[r2SCAN meta-GGA] LuZnGaO4 (space group R3m): theoretical density = 7.42 g/cm3, decomposition energy (negative if stable) = 40 meV/atom, crystal binding energy relative to isolated atoms = 5.44 eV/atom
[r2SCAN+rVV10] SiAs4Se8 (space group F-43m), neutral vacant selenium site (Va_Se), Se-rich: E_form = 1.23 eV
[HSE06 hybrid DFT] Sn3WO6 (space group C2/c): calculated E_g (direct) = 2.04 eV, calculated E_g^SOC = 1.88 eV, theoretical density = 6.27 g/cm3, decomposition energy (negative if stable) = 164 meV/atom
[HSE06 hybrid DFT] B-Ta2O5 (space group C2/c): average volume per atom = 12.0 Å³ per atom; vs experiment: Ta2O5 (Pmmm): volume 12.73 Å³/atom (diffraction)
[r2SCAN+rVV10] Nb3Ge2 (space group P4/mbm): E_f = -0.52 eV/atom
[r2SCAN+rVV10] NiC6ON2H4Cl2 (space group P2/c): maximum atomic magnetic moment μ_max = 1.59 μ_B, magnetisation μ_0M = 0.00 T, FM stabilisation energy against the most favourable competing order = -3 meV per magnetic atom
[r2SCAN meta-GGA] TiVO3 (space group R3c): magnetic moment = 0.00 μB per atom
[r2SCAN+rVV10] Sr2Au2Bi (space group Cmmm): magnetic moment = 0.00 μB per atom
[r2SCAN+rVV10] Rb2K2OBr2 (space group I4/mmm): rigidity modulus = 8 GPa, Young's modulus E = 22 GPa
[HSE06 hybrid DFT] WBe8Sn3Si4As16 (space group I-4): calculated bandgap = 1.20 eV
[r2SCAN meta-GGA] MnFe3In2 (space group Cmmm): theoretical density = 8.15 g/cm3, decomposition energy (negative if stable) = 189 meV/atom, crystal binding energy relative to isolated atoms = 3.51 eV/atom, DOS at the Fermi level = 0.49 per eV per atom
[the study of a defect (r2SCAN+rVV10, against HSE06's band edges)] MgZn2Te3 (space group Cc), hydrogen interstitial (H_i): mid-gap defect formation energy in the most favourable chemical-potential limit = 1.80 eV
[HSE06+D3] Na2SnSe3 (space group P21/c): calculated E_g (direct) = 2.38 eV, calculated E_g^SOC = 2.30 eV, theoretical density = 4.36 g/cm3, decomposition energy (negative if stable) = 43 meV/atom; vs experiment: Na2SnSe3 (orthorhombic): density 3.86 g/cm³ (single crystal, calculated from X-ray cell)
[HSE06 hybrid DFT] LaNbN2 (space group P4/nmm): calculated bandgap = 0.00 eV
[HSE06 hybrid DFT] Cu2BeGeTe4 (space group I-42m): calculated E_g (direct) = 0.36 eV, calculated E_g^SOC = 0.00 eV
[r2SCAN meta-GGA] BaNb7O9 (space group P4/mmm): average volume per atom = 12.9 Å³ per atom; vs experiment: volume 12.86 Å³/atom (diffraction)
[DFT (PBEsol)] LaScSi (space group I4/mmm): rigidity modulus = 24 GPa, Young's modulus E = 64 GPa
[r2SCAN+rVV10] TiZn2In (space group P4/mmm): magnetic moment = 0.00 μB per atom
[r2SCAN+rVV10] Cs2CdTe2 (space group Ibam): magnetic moment = 0.00 μB per atom
[r2SCAN meta-GGA] Sr2NiIrO6 (space group I4/m): E_f = -1.93 eV/atom
[r2SCAN meta-GGA] (1 0 0) B2AsP surface (space group I-42d): VBM depth below vacuum = 5.26 eV
[r2SCAN+U] pyrochlore Y2Mn2O7: rigidity modulus = 121 GPa, Young's modulus E = 303 GPa
[r2SCAN meta-GGA] BaNbMo2Te3 (space group P21/m): magnetic moment = 0.00 μB per atom
[r2SCAN meta-GGA] (1 1 2) MnFeGa2 surface (space group I4/mmm): N2 adsorption energy ΔE_ads in the molecular state from r2SCAN = -0.29 eV